crystal, symmetry, system, experiment, functional, volume [Å³/atom]
B1 AlN, -, ε_biax = -1.2% in the (001) plane, unstrained AlN (P63mc): volume = 10.43 Å³/atom (diffraction), r2SCAN meta-GGA, 8.1
RbAlBr3Cl3, No. 1, -, -, r2SCAN meta-GGA, 35.9
Mg2Zr2Zn, No. 139, -, -, r2SCAN meta-GGA, 20.6
CuCdAlS3, No. 8, -, -, r²SCAN+SOC, 20.5
Mg2GeO4, No. 227, ε_biax = +1% in the (001) plane, unstrained Mg2GeO4 (Fd-3m): volume = 10.01 Å³/atom (diffraction), PET-OMat-S (machine-learned potential), 10.5
Hg3Zn5S7Se, No. 156, -, -, optB88-vdW, 22.4
Al2Ni3In, No. 166, -, -, DFT-LDA, 13.5
Cd6S3Se2Te, No. 157, -, -, DFT (PBEsol), 27.3